Computed values

MgV2Se4 (C2/m); r²SCAN; pressure derivative of the band gap 3.0 meV/GPa; computed band gap volume deformation potential -0.19 eV; computed logarithmic volume derivative of the minimum direct bandgap -0.39 eV; d ln M/d ln V 0.30; bulk modulus of elasticity 63.7 GPa
Cs2EuP4O12 (I-4); HSE06; computed band gap 3.2 eV
VCuGa (I4mm); r²SCAN; 4p-projected electron count per Ga site in the occupied bands 2.5; occupied Ga 4p band center relative to the Fermi level -4.14 eV
MnFeAl (I4mm); r²SCAN; Fermi-level DOS projected onto Mn 3d orbitals (per eV per Mn atom) 0.79; Fermi-level DOS projected onto Fe 3d orbitals (per eV per Fe atom) 1.82; Fermi-level DOS projected onto Al 3p orbitals (per eV per Al atom) 0.26
Rb2Cr2O7 (C2/c); r²SCAN; V/N 18 Å³/atom [measured: volume = 17.69 Å³/atom (diffraction)]
Cs5Cd2Tl11 (Amm2); r²SCAN; 5p-projected electron count per Cs site in the occupied bands 5.9; occupied Cs 5p band center relative to the Fermi level -10.61 eV; 4d-projected electron count per Cd site in the occupied bands 10; occupied Cd 4d band center relative to the Fermi level -9.18 eV; 6s-projected electron count per Tl site in the occupied bands 1.6; occupied Tl 6s band center relative to the Fermi level -5.94 eV
Mn2Ni9Sn (P4/mmm); r²SCAN (remark: metallic, and in good metals electrons carry most of the heat); B/G 2.03; longitudinal acoustic velocity 5.83 km s⁻¹; speed of sound (transverse waves) 3.18 km s⁻¹; average speed of sound 3.55 km s⁻¹; θ_Debye 466 K; minimum lattice thermal conductivity 1.3 W/m·K
CaIrSn (Pnma); r²SCAN; total DOS at the Fermi energy calculated with SOC 0.55 per eV per atom
NiIn(BO3)2 (P-1); r²SCAN+U; magnetic moment 0.0 μB/atom
Y4AsTe2S (P2/m); r²SCAN+rVV10; 46 component of the elastic stiffness tensor in Voigt notation 24.2 GPa
Ba2SrSb2 (P4/mbm); r²SCAN+rVV10; formation enthalpy -1.2 eV per atom
Sc2Ru2Al (Immm); r²SCAN; average interband contribution to Im(ε) in the 800–2500 nm range 39